DFT results

When NbHf₃C₂N₂ in R3m, #160 is calculated with PET-OMat-S (machine-learned potential), the mean atomic volume is 12 Å3/atom.

We ran DFT (PBEsol) on BaAg2Pd in Cmcm and found that its mean atomic volume is 24 Å3/atom.

When Mo₃Ti₅ in P4/mmm, #123 is calculated with SevenNet-0 (machine-learned potential), the mean atomic volume is 16 Å3/atom.

When SbO2IF8 in P21/c (at 6 GPa) is calculated with r²SCAN+D3(BJ)-ATM, the mean atomic volume is 11 Å3/atom. When SbO2IF8 (P21/c) at ambient pressure is measured, the volume is 14.60 Å³/atom (diffraction).

When PdFe₇ in I4/mmm, #139 is calculated with r²SCAN+rVV10, the mean atomic volume is 12 Å3/atom.

When CuSrSF in P4/nmm, #129 is calculated with OFR2, the mean atomic volume is 16 Å3/atom. Experimentally, it has a volume of 16.94 Å³/atom (diffraction).

When Au₃PdNaC₆N₆ in P312, #149 (at 12 GPa) is calculated with DFT (PBEsol), the mean atomic volume is 13 Å3/atom.

When CuAu₆V in P4/mmm, #123 is calculated with DFT (PBEsol), the mean atomic volume is 16 Å3/atom.

When PbAs₄Se₇ in P3̄m1, #164 is calculated with rev-vdW-DF2, the mean atomic volume is 24 Å3/atom.

When ZnLaGeI in R3̄m, #166 is calculated with PET-OMat-S+D3(BJ) (machine-learned potential), the mean atomic volume is 28 Å3/atom.

When Pt₂SnSe₆ in C2/m, #12 (+1% uniaxial strain along [010]) is calculated with rev-vdW-DF2, the mean atomic volume is 24 Å3/atom.

We ran r²SCAN+D3(BJ) on MoNb₂TaS₈ in Pmm2, #25 (at 1 GPa) and found that its mean atomic volume is 19 Å3/atom.

When Zn₅Pd₄Rh in P4/mmm, #123 is calculated with PET-MAD-S 1.6 (machine-learned potential), the mean atomic volume is 14 Å3/atom.

When SnFeU in P6̄2m, #189 is calculated with DFT (PBEsol) (remark: doubtful), the mean atomic volume is 18 Å3/atom.

When AlLu₄Mg₃ in P4/mmm, #123 (-1.2% biaxial strain in the (001) plane) is calculated with HSE06 hybrid DFT, the mean atomic volume is 25 Å3/atom.

We ran DFT (PBEsol) on Co₃NiHf₈ in P4/mmm, #123 and found that its mean atomic volume is 17 Å3/atom.

We ran r2SCAN meta-GGA on BeCN₂ in I4̄2d, #122 (+0.75% biaxial strain in the (001) plane) and found that its mean atomic volume is 10 Å3/atom.

When Zn₃Mg₃Se₄Te₂ in P3m1, #156 is calculated with PET-OMAD-S (machine-learned potential), the mean atomic volume is 26 Å3/atom.

When Sc₂PSe in Pmmn, #59 (-0.75% biaxial strain in the (001) plane) is calculated with DFT (PBEsol), the mean atomic volume is 19 Å3/atom.

We ran PET-OMat-S (machine-learned potential) on Sn₂Y in I4₁/amd, #141 and found that its mean atomic volume is 29 Å3/atom.

When C5H3BrN2Te2 in P1 (at 4 GPa) is calculated with r²SCAN+D3(BJ), the mean atomic volume is 14 Å3/atom.

We ran OFR2 on Ni₂TiSc in P4/mmm, #123 and found that its mean atomic volume is 14 Å3/atom.

We ran DFT (PBEsol) on Rh4Ru5 in I4/mmm and found that its mean atomic volume is 13 Å3/atom.

When RuGaCl6 in R-3 (+3% biaxial strain in the (0001) plane) is calculated with r2SCAN meta-GGA, the mean atomic volume is 22 Å3/atom.

When Zn₄RuY in F4̄3m, #216 is calculated with HSE06 hybrid DFT, the mean atomic volume is 16 Å3/atom.

When C₄H₁₂Br₄CuN₂ in C2/c, #15 (at 3 GPa) is calculated with r²SCAN+D4, the mean atomic volume is 11 Å3/atom.

We ran r2SCAN meta-GGA on RbYbSe2 in R-3m (+0.5% biaxial strain in the (0001) plane) (remark: doubtful: two programs disagree under PBEsol) and found that its mean atomic volume is 30 Å3/atom.

We ran PET-MAD-S 1.6 (machine-learned potential) on Hg₄PbMg₂Te₇ in R3m, #160 and found that its mean atomic volume is 37 Å3/atom.

When PdNi7Si8 in Cm (+2% biaxial strain in the (010) plane) is calculated with r2SCAN meta-GGA, the mean atomic volume is 12 Å3/atom.

We ran MEAM (force field) on Cu₄Pt₃ in R3m, #160 and found that its mean atomic volume is 14 Å3/atom.

When MgAgSr₂ in P2₁/m, #11 is calculated with HSE06 hybrid DFT, the mean atomic volume is 37 Å3/atom.

When InPd₃Sc₄ in R3̄m, #166 is calculated with r²SCAN+rVV10, the mean atomic volume is 19 Å3/atom.